Calculated properties

SrAu4In [F-43m]
functional: DFT (LDA)
DOS within ~0.4 eV of EF: 0.484 states/eV per atom

ordered MoAs0.75P0.25 [Pm], neutral phosphorus vacancy, 32-site supercell
functional: r²SCAN+SOC
DOS within ~0.4 eV of EF: 0.604 states/eV per atom

Pt7Cu [Fm-3m], aluminum incorporated on the copper sublattice, sublattice concentration 1/4
functional: HISS
DOS within ~0.4 eV of EF: 0.729 states/eV per atom

Au4Cu2Zn3 [C2/m]
functional: DFT-HSE06
DOS within ~0.4 eV of EF: 0.230 states/eV per atom

LaPt4Au8 [I4/mmm]
functional: DFT (LDA)
DOS within ~0.4 eV of EF: 0.447 states/eV per atom

Ni2Au3CuSn6 [P-3m1]
functional: r²SCAN+SOC
DOS within ~0.4 eV of EF: 0.380 states/eV per atom

Sc3Ni8In [P3m1], Lu substituting for Sc (next to 1 In, 12 Ni and 3 Sc), 11.1% Lu
functional: DFT-PBEsol
DOS within ~0.4 eV of EF: 0.839 states/eV per atom

Mg4La2RhAg [Amm2]
functional: DFT-HSE06
DOS within ~0.4 eV of EF: 0.491 states/eV per atom

CrTa2NbC4 [R3m]
functional: OFR2
DOS within ~0.4 eV of EF: 0.356 states/eV per atom
spin polarization around the Fermi energy: 5.87 %
maximum local spin moment: 2.197 Bohr magnetons

CrCo2Ga [Fm-3m], germanium incorporated on the gallium sublattice, sublattice concentration 1/8
functional: DFT-PBEsol
DOS within ~0.4 eV of EF: 0.932 states/eV per atom
spin polarization around the Fermi energy: 83.10 %
cell spin magnetic moment: 25.06 Bohr magnetons
maximum local spin moment: 1.596 Bohr magnetons

Pt4S2Se3Te3 [Pm], iodine incorporated on the tellurium sublattice (site 2 of 3), 16.7% I doping
functional: HSE06+D3(BJ)
remark: doubtful: it relaxed to a cell whose proportions differ from the given one's by over 8%
DOS within ~0.4 eV of EF: 0.244 states/eV per atom

BaTi4S8 [R-3m]
functional: DFT-HSE06
DOS within ~0.4 eV of EF: 0.396 states/eV per atom

La2AgSi3 [P-6m2], neutral O interstitial, 24-atom cell
functional: OFR2
DOS within ~0.4 eV of EF: 0.478 states/eV per atom

RhNiSi2 [P4mm]
functional: DFT-PBEsol
DOS within ~0.4 eV of EF: 0.386 states/eV per atom

RuCoGaSi [F-43m]
functional: DFT-PBEsol
DOS within ~0.4 eV of EF: 0.456 states/eV per atom

Co3TeO6 [R3]
functional: DFT-r2SCAN
remark: not the ground state
DOS within ~0.4 eV of EF: 0.261 states/eV per atom
spin polarization around the Fermi energy: -82.06 %
maximum local spin moment: 2.687 Bohr magnetons
measured: ordered moment 2.87 μB (for Co, 1.5 K, neutron powder diffraction)

ordered ScSe0.5S0.5 [R3m], neutral scandium vacancy (site 2 of 2), 52-site supercell
functional: AM05
remark: doubtful: the average over energy may be far from the value at the Fermi level itself, and can even change the other way
DOS within ~0.4 eV of EF: 0.359 states/eV per atom

Ni2AgTe3 [P-3m1], sulfur incorporated on the tellurium sublattice, sublattice concentration 1/18
functional: DFT-HSE06
DOS within ~0.4 eV of EF: 0.176 states/eV per atom

TaCoSi [Pnma]
functional: AM05
DOS within ~0.4 eV of EF: 0.466 states/eV per atom

Ta4Cr3 [Cmmm], niobium incorporated on the tantalum sublattice (15-fold site), sublattice concentration 1/16
functional: DFT-HSE06
DOS within ~0.4 eV of EF: 0.550 states/eV per atom

V2Nb3Ta2C7 [R3m], N substituting for C (site 5 of 7), 4.76% N
functional: DFT-HSE06
DOS within ~0.4 eV of EF: 0.318 states/eV per atom

LiBa2RuO6 [Fm-3m]
functional: BLYP
DOS within ~0.4 eV of EF: 0.563 states/eV per atom
maximum local spin moment: 0.002 Bohr magnetons

Ca8PN4 [F-43m], C substituting for N, 25% C
functional: HISS
remark: doubtful: the average over energy may be far from the value at the Fermi level itself, and can even change the other way
DOS within ~0.4 eV of EF: 0.371 states/eV per atom

Pt2PdZn4 [I4/mmm]
functional: DFT-HSE06
DOS within ~0.4 eV of EF: 0.208 states/eV per atom

La2Cu9Mn3As7 [P-6]
functional: DFT-PBEsol
remark: not the ground state
DOS within ~0.4 eV of EF: 0.399 states/eV per atom
spin polarization around the Fermi energy: -15.28 %
maximum local spin moment: 3.630 Bohr magnetons

TaWN2 [Pc]
functional: TM
DOS within ~0.4 eV of EF: 0.367 states/eV per atom

TiNbPdZn [P4mm]
functional: HISS
DOS within ~0.4 eV of EF: 0.500 states/eV per atom

1T-TiTe2 [P-3m1], cobalt incorporated on the titanium sublattice, sublattice concentration 1/9
functional: optB88-vdW
DOS within ~0.4 eV of EF: 0.553 states/eV per atom

Nb8Pd [I4/mmm], neutral palladium-on-niobium antisite defect (8-fold site), 27-site supercell
functional: r²SCAN-L
DOS within ~0.4 eV of EF: 0.997 states/eV per atom

L10 NbIr, zirconium incorporated on the iridium sublattice, sublattice concentration 1/16
functional: r²SCAN+rVV10+SOC
DOS within ~0.4 eV of EF: 0.705 states/eV per atom

Zr6PtSb2 [P31m], In substituting for Sb, 1 in 12
functional: DFT-r2SCAN
DOS within ~0.4 eV of EF: 0.710 states/eV per atom

Ti4InN2Se [Amm2]
functional: DFT-r2SCAN
DOS within ~0.4 eV of EF: 0.505 states/eV per atom